Calculated properties

InAlN2 (P3m1), under biaxial strain of +1% in the (11-20) plane, other dimensions fixed / DD-PBE0 / calculated minimum direct energy gap: 1.906 eV; vs experimental value: Al0.5In0.5N (alloy, wurtzite, P63mc): optical gap = 2.56 eV (film, sputtered on sapphire, degenerate n-type 10^20-10^21 cm-3, Burstein-Moss shifted)
MgB2C2 (Pnnm), P = 15 GPa / HSE06 / calculated minimum direct energy gap: 2.602 eV
In5AlAs6 (R3) / PBE0 / calculated minimum direct energy gap: 1.362 eV
RaSrMgMoO6 (F-43m), using the BaSrMgMoO6 cell parameters / HSE06 / calculated minimum direct energy gap: 3.642 eV
TiRuTe (F-43m), using the ZrRuTe cell parameters / GW (G0W0 from PBEsol) / calculated minimum direct energy gap: 0.517 eV
Rb2KInBr4 (P2/m), ε_[001] = +1%, uniaxial / sX-LDA / calculated minimum direct energy gap: 3.529 eV
MgLu2SiO6 (I4/m) / DSH / calculated minimum direct energy gap: 7.094 eV
CdHg3O4 (Pm), +2% (010) biaxial strain / rVV10 / calculated minimum direct energy gap: 0.882 eV
MgCdZnSe3 (R3m) / HSE06 / calculated minimum direct energy gap: 2.119 eV
HgZnS2 (P3m1) / GW (G0W0 from PBE) / calculated minimum direct energy gap: 1.089 eV
tetragonal LaSeF / HSE06 / calculated minimum direct energy gap: 1.994 eV; vs experimental value: band gap = 2.2 eV
KLiTe (P-6m2) / HSE06 / calculated minimum direct energy gap: 3.073 eV
MgCN2 (R-3m), -1% uniaxial strain along [11-20] / GLLB-SC / calculated minimum direct energy gap: 7.193 eV
V2W2O11 (R-3m) / rVV10 / calculated minimum direct energy gap: 0.719 eV
Rb2CsIrO6 (Fm-3m) / GW (G0W0 from r2SCAN) / calculated minimum direct energy gap: 2.160 eV / median of the energy distribution of optical transitions: 3.716 eV
CdInPSe (R3m), -4.5% uniaxial strain along [0001], other dimensions held / MVS / calculated minimum direct energy gap: 1.790 eV
Ga2BiPO8 (Cmmm) / r2SCAN / calculated minimum direct energy gap: 0.178 eV
Al5PAsSb3 (Imm2) / DSH / calculated minimum direct energy gap: 1.749 eV
beta-Li3Sb, +2% (001) biaxial strain / GW (G0W0 from PBE) / calculated minimum direct energy gap: 3.075 eV; vs experimental value: Li3Sb (Fm-3m): smallest direct gap = 3.1 eV (film, optical)
Ba2In2O5 (C2/m) / PBEsol / calculated minimum direct energy gap: 1.761 eV; vs experimental value: Ba2In2O5 (Ima2): optical gap = 2.94 eV (at an unstated temperature, by diffuse reflectance spectroscopy, on a polycrystal)
InFBrI (R3m) / rVV10 / calculated minimum direct energy gap: 0.364 eV
BaAg2Te2 (I4/mmm) / r2SCANh / calculated minimum direct energy gap: 1.576 eV
Cd2Be4S5Se (R3m) / PBE0 / calculated minimum direct energy gap: 3.632 eV / Hill-averaged shear modulus G_H: 38.24 GPa / polycrystalline Young's modulus (Hill): 98.21 GPa / single-crystal elastic constant C11: 119.8 GPa / single-crystal elastic constant C12: 45.35 GPa / single-crystal elastic constant C13: 44.27 GPa
Rb2Li2MgZnSe4 (C222) / DD-PBE0 / calculated minimum direct energy gap: 3.892 eV